DFT results

| crystal | symmetry | theory | remark | result | observed |
|---|---|---|---|---|---|
| P6/mmm TaB2(0001) on Fm-3m SrO(100) | - | r2SCAN+rVV10 | - | shortest distance across 2.05 Å; interface dipole 4.59 eV | - |
| Au3Cr on amorphous HfO2 | - | r2SCAN meta-GGA | a learned potential made the glass; this method failed a lab check: effective work function on HfO₂ | effective work function 4.38 eV | - |
| I4/mcm CuAl2(101) on P63/mmc MoSe2(0001) | - | r2SCAN+rVV10 | this method failed a lab check: work of separation | work of separation 0.403 J/m² | - |
| Fm-3m Cu(110) on R-3c IrF3(10-14), fit 2 | - | r2SCAN+rVV10 | - | shortest distance across 2.09 Å; interface dipole -2.52 eV | - |
| HfSc on amorphous HfO2 | - | r2SCAN meta-GGA | a learned potential made the glass; this method failed a lab check: effective work function on HfO₂ | effective work function 3.38 eV | - |
| Ba2 S4 Ti1 | Pnma | r2SCAN meta-GGA | - | volume 27.9 Å³/atom | volume 27.27 Å³/atom (diffraction) |
| film of P2_1/m MoTe2 (001) on Pm-3n W (111) | - | r2SCAN+rVV10 | - | work of separation 2.41 J/m²; shortest distance across 2.69 Å; contact potential 0.483 eV | - |
| film of P4/mmm NbIr (101) on P6_3/mmc Tc (0001) | - | r2SCAN+rVV10 | - | work of separation 5.15 J/m²; shortest distance across 2.68 Å; contact potential -0.356 eV | - |
| Pt(001) on Li2O(110) (antifluorite structure) | - | r2SCAN+rVV10 | - | spacing 2.10 Å | - |
| P-3m1 ZrSe2 (0001)/P4_2/mnm CoF2 (100) | - | r2SCAN+rVV10 with HSE06 band edges | - | valence offset (film less substrate) 2.00 eV; conduction offset (film less substrate) -2.12 eV | - |
| C2 Ta1 Ti1 | I4_1/amd | r2SCAN meta-GGA | - | bulk modulus 303 GPa | - |
| I-42d ZnSnAs2 (110) with a P-3m1 Ti2O (01-11) overlayer | - | r2SCAN+rVV10 with HSE06 band edges | this method failed a lab check: a barrier's change between two metals on one substrate | electron barrier 0.305 eV; hole barrier 0.338 eV | - |